First-principles data

Calculations on Mo2Zr3TiC3 (P3m1) with revTPSS yield a theoretical energy gap of 0.00 eV.
With rVV10, we obtain for VSnS3Se (P3m1) a density of states within about 0.2 eV of the Fermi energy of 0.342 states/eV per atom, a near-E_F spin polarization of 90.52 % and a largest local magnetic moment (spin contribution) of 1.155 Bohr magnetons.
With HISS, we obtain for CuIrCoBa (Cm) a theoretical energy gap of 0.00 eV.
Calculations on rutile tin(IV) oxide (P42/mnm) (-3% strain along [001], no Poisson relaxation) with HSE06 yield a theoretical minimum vertical band gap of 3.350 eV, a ΔE vs. the undeformed cell of 16.81 meV atom⁻¹ and a longitudinal stress in uniaxial tension (+) or compression (−) of -14.82 GPa. Experiment gives unstrained SnO2 (tetragonal, P42/mnm) a band gap of 3.6 eV.
Calculations on Ga2In2PSb3 (Cm) with OFR2 (remark: doubtful: it includes the strain energy of another functional's geometry) yield a heat of formation of -0.21 eV per atom.
With LDA, we obtain for AlKS2 (C2/c) an effective mass of electrons of 0.32 mₑ.
Calculations on ZnHg4S2Te3 (R3m) with HSE12 yield a theoretical energy gap of 0.00 eV.
With r²SCAN, we obtain for Zn3CdCa2Se6 (P3m1) a hole conductivity effective mass (directional harmonic mean) of 0.544 mₑ.
With LDA, we obtain for GaAsS4 (I-4) (with the lattice vectors of AlAsS4) a theoretical energy gap of 1.66 eV.
Calculations on Mg4Te3Se (Pmm2) with LAK yield a theoretical energy gap of 2.81 eV.
Calculations on Tl2Cu2STe3 (C2) with vdW-DF-cx yield a theoretical energy gap of 0.00 eV.
Calculations on Al5N2As3 (Imm2) with r²SCAN yield a density of 3.823 g/cc, a nearest-neighbor distance averaged over all atoms of 2.084 Å, a cell parameter a of 3.625 Å, a unit-cell edge length b of 18.25 Å, a c-axis length of 5.089 Å and a mean radius of the first coordination shell around the aluminum site of 1.985 Å.
With r²SCAN, we obtain for VMoCr2N4 (P3m1) a mean atomic volume of 8.7 Å3/atom.
Calculations on GaAlS3 (Cc) with r2SCAN+D3(BJ)-ATM yield a lowest Γ-point phonon frequency excluding acoustic modes (imaginary reported as negative) of 83.49 cm-1, an average ε_∞ of 5.018 and a n_avg (long-wavelength limit, mean over directions) of 2.240.
Calculations on Al2Ti (P21/m) with PBEsol+DMFT yield a theoretical energy gap of 0.00 eV.
Calculations on ZnRu4La2Si3 (P-4m2) with HSE06 yield a theoretical energy gap of 0.00 eV.
With r²SCAN, we obtain for Pt2Mn (Immm) (with the lattice vectors of VPt2) a nearest-neighbor distance averaged over all atoms of 2.701 Å and a ⟨d⟩ from the Mn site to its 12 NNs of 2.726 Å.
With HSE06, we obtain for NiIr2W (P4/mmm) a heat of formation of -0.11 eV per atom.
Calculations on BiLi3S4 (I-42m) with PBEsol yield a hole conductivity effective mass (directional harmonic mean) of 0.590 mₑ, a VRH shear modulus G of 10.77 GPa, a VRH Young's modulus of 28.86 GPa, an elastic stiffness coefficient c11 of 36.83 GPa, an elastic stiffness coefficient c12 of 25.95 GPa and an elastic stiffness coefficient c13 of 26.62 GPa.
Calculations on W3Te4 (P63/m) (+1.5% uniaxial strain along [1-100]) with PBEsol (remark: without LO-TO splitting) yield an ω_max(Γ) of 206 cm-1.
Calculations on Re3S4SeTe (Cm) with r2SCAN+D3(BJ) yield a Re–neighbour distance averaged over the 6 closest atoms of 2.468 Å.
With r²SCAN, we obtain for rutile-type iridium(IV) oxide a mean atomic volume of 10.6 Å3/atom. Experimentally, IrO2 (P42/mnm) has a volume of 10.68 Å³/atom (diffraction).
With PET-OMAD-S (machine-learned potential), we obtain for AuZn (I41/amd) a mean atomic volume of 15.3 Å3/atom. Experiment gives AuZn (Pm-3m) a volume of 15.48 Å³/atom (diffraction).
With PBEsol+SOC, we obtain for AcLi2BS4 (I-42m) (remark: doubtful: it includes the strain energy of another functional's geometry) a heat of formation of -1.37 eV per atom.